DFT results

compound  symmetry  case  theory  atomic volume [Å^3/atom]  experimental value
TiWO5  I4mm  -  SevenNet-l3i5 (machine-learned potential)  18  -
Sc2InGaO6  Cm  Cm order with 29% unlike pairs  PBE  13  -
BaPbZr2O6  Amm2, no. 38  -  PBEsol  15  -
cubic strontium stannate  -  -  PBEsol  14  SrSnO3 (Pnma): volume 13.13 Å³/atom (diffraction)